DFT results

The (010) facet of ZnGeN2 (space group P21/c, monoclinic) (15.9 Å thick film) was studied in r2SCAN meta-GGA (remark: doubtful: it includes the strain energy of another functional's geometry), where its surface energy γ equals 1.49 J/m2.
A sheet of cadmium tin oxide (CdSn3O4) was studied in PBE+D3(BJ) (remark: doubtful: the average over energy may be far from the value at the Fermi level itself, and can even change the other way), where its mean density of states in a window of roughly ±0.4 eV centred on EF equals 0.004 states/eV per atom.
Within vdW-DF-cx, Al2PAs (space group R3m, rhombohedral) (remark: doubtful: it includes the strain energy of another functional's geometry) is found to have a formation energy per atom of -0.54 eV/atom.
In the lab, LiTaO3 (rhombohedral, R3c) shows a formation enthalpy of -1416 kJ/mol (powder, 298 K, oxide melt solution calorimetry with thermochemical cycle). Within DFT (PBEsol), paraelectric LiTaO3 is found to have a formation energy per atom of -2.78 eV/atom.
In the lab, bulk Ge0.8Si0.2 (alloy, Fd-3m) shows a band gap of 0.86 eV (single crystal). Within HSE06@PBE, the (100) facet of Ge4Si (space group C2/m, monoclinic) (H-capped slab of thickness 5.7 Å) is found to have a computed electronic band gap of 2.35 eV.
Within PBE0@PBE, a neutral Bi antisite on the Te site (next to 4 Bi and 2 Sb) in a sheet of BiSbSe2Te (20-atom host supercell) (remark: doubtful) is found to have a computed widest band gap in the vicinity of the Fermi level of 1.101 eV.
Within DFT (PBE), Pt2PBr (space group R3m) is found to have a mean density of states in a window of roughly ±0.2 eV centred on EF of 0.224 states/eV per atom and a ⟨vF⟩ of 3.644 10⁵ m/s.
A sheet of VOBr was studied in DFT (PBEsol), where its mean density of states in a window of roughly ±0.4 eV centred on EF equals 0.734 states/eV per atom, its spin polarization near EF equals 96.49 % and its largest single-site spin moment (m_max) equals 1.469 μ_B.
Within DFT (PBEsol), a (110) film of lithium chloride (LiCl) (around 7 angstroms thick, outermost lithium swapped out for sodium) is found to have a computed electronic band gap of 4.56 eV.
Within DFT (PBEsol), indium gallium telluride (In4GaTe5) (space group C2/m, monoclinic) is found to have a mean atomic volume of 28.1 Å³/atom.
Within DFT-LDA, a neutral Mg vacancy in intermetallic MgSc (space group R-3m, rhombohedral) (32-atom host supercell) is found to have a mean density of states in a window of roughly ±0.4 eV centred on EF of 1.208 states/eV per atom.
The (0001) facet of TaGeSi (space group P3212, trigonal) (8.9 Å thick film) was studied in DFT (PBEsol), where its E_vac − EF equals 4.32 eV.
Ti2GeO6 (space group C222) was studied in DFT (PBEsol), where its average distance from Ge to its 4 nearest neighbors equals 1.743 Å.
A sheet of Ge2SeTe (space group Pmc21, orthorhombic) (3-layer) was studied in HSE06@PBE (remark: doubtful: the cells may differ in a second way, such as a distortion that only some of them made, so their differences needn't come from the stated change), where its computed minimum vertical band gap equals 0.627 eV.
The (010) facet of intermetallic TaW (space group Cmmm, orthorhombic) (6.9 Å thick film) was studied in DFT-LDA (remark: doubtful: it includes the strain energy of another functional's geometry), where its surface energy γ equals 3.26 J/m2.
Within DFT (PBEsol), barium strontium zinc arsenide (BaSrZnAs2) (space group P3m1, trigonal) is found to have a mean atomic volume of 28.4 Å³/atom.
Within HSEsol, a substitutional Sn impurity at the As site in Sr3As2O8 (space group R-3m, rhombohedral) (site fraction 1/4) is found to have a computed widest band gap in the vicinity of the Fermi level of 3.737 eV, a computed HOMO-LUMO gap of 0.000 eV, a total magnetic moment per cell of 1 μ_B and a largest single-site spin moment (m_max) of 0.330 μ_B.
intermetallic FePtNi (space group P3m1, trigonal) was studied in PET-OMat-S (machine-learned potential), where its formation energy per atom equals -0.07 eV/atom.
Within HSE06 hybrid DFT, a sheet of thallium oxide (Tl2O) is found to have an E_vac − E_CBM of 3.67 eV.
As measured, HfO2 (monoclinic, P21/c) has a formation enthalpy of -1144.7 kJ/mol (298 K). Within revPBE, rutile HfO2 (remark: doubtful: it includes the strain energy of another functional's geometry) is found to have a formation energy per atom of -3.38 eV/atom.
Experiment gives Nb (Im-3m) a mean surface energy of 2.1 J/m² (high temperature, printed temperature unit doubtful). The (110) facet of body-centered cubic Nb (9.3 Å thick film) was studied in WC (remark: doubtful: it includes the strain energy of another functional's geometry), where its surface energy γ equals 2.29 J/m2.
Within PBE0@PBE, the (110) facet of zinc blende SiGe (H-capped slab of thickness 11.9 Å) is found to have an E_vac − E_CBM of 2.88 eV.
magnesium gallium tin nitride (MgGa2SnN4) (space group Pm, monoclinic) was studied in DFT (PBEsol) (remark: doubtful), where its total (electronic + ionic) dielectric constant equals 11.3.
Within PW91, the (110) facet of beta-Lu2Si2O7 (5.3 Å thick film) is found to have an E_vac − E_CBM of 2.68 eV.
A substitutional Bi impurity at the Te site (site 2 of 3) in Cd5HgS3Te3 (space group P3m1, trigonal) (site fraction 1/9) was studied in DFT (PBE) (remark: doubtful: the moment doesn't fit the electron count, so bands are partly filled on this k-mesh), where its computed HOMO-LUMO gap equals 0.000 eV.
Within DFT (PBEsol), the (001) facet of scheelite SrWO4 (5.9 Å thick film) is found to have an E_vac − E_CBM of 2.61 eV.
A substitutional Si impurity at the C site in Hf2TiCN2 (space group P3m1, trigonal) (site fraction 1/4) was studied in PET-OMat-S (machine-learned potential), where its substitutional energy equals 3.41 eV.
Within DFT (PBE), the (001) facet of barium silver oxide (BaAgO2) (space group Cmcm, orthorhombic) (4.4 Å thick film) is found to have an average nearest-neighbor distance of 2.189 Å, an extent of the slab's atomic coordinates along the surface normal of 2.635 Å and a minimum nearest-neighbour distance of 2.042 Å.
Within GLLB-SC, SnPtS2Se2 (space group Pm) is found to have a hole conductivity effective mass (directional harmonic mean) of 0.330 mₑ.
A sheet of vanadium selenide (VSe2) (space group P-3m1, trigonal) (2-layer) was studied in PBE+D3(BJ) (remark: not the ground state), where its mean density of states in a window of roughly ±0.2 eV centred on EF equals 0.631 states/eV per atom, its spin polarization near EF equals -7.55 % and its largest single-site spin moment (m_max) equals 0.461 μ_B.
The (100) facet of Pb5S4Se (space group C2/m, monoclinic) (6.2 Å thick film) was studied in r2SCAN meta-GGA, where its ionization energy equals 4.81 eV.
intermetallic W2Ag (space group Fmmm, orthorhombic) was studied in EAM (force field), where its lowest optical-branch frequency at the BZ center (negative for an imaginary mode) equals 54.18 cm⁻¹.